First-principles data

[G0W0 with spin-orbit coupling] PdSeS (P212121): calculated band gap = 1.04 eV [experiment: PdSeS (PdS2 type): band gap = 0.65 eV]
[r2SCAN+rVV10] rhombohedral Na₃Ag₃Sb₂ (R-3m): magnetic moment = 0.00 μB/atom
[r2SCAN+rVV10] trigonal Ge₃Te₂S(10-10) surface (P-3m1) (remark: perhaps lowered by a distortion): surface energy = 0.35 J/m2
[r2SCAN] rhombohedral BiNi₄O₈(0001) surface (R-3m): surface energy = 0.30 J/m2
[the RPA on the volume (on r2SCAN's orbitals)] zinc blende boron phosphide (F-43m): volume by the RPA = 11.65 Å³ per atom [experiment: volume = 11.68 Å³/atom (diffraction)]
[r2SCAN] Nb5Ga3H (I4/mcm), no spin: volume = 15.3 Å³/atom
[r2SCAN] L12 Fe₃Ga(100) surface: surface energy = 2.22 J/m2
[r2SCAN] monoclinic Fe₃Ir₂ (C2/m): gain of a spin spiral over the lowest collinear order = 0.0 meV per magnetic atom, share of a twist's cost that competing couplings take away = 25 %, angle from collinear of the spiral's nearest spins that turn = 0.00 °, twist of the spin spiral = 0 ° per nm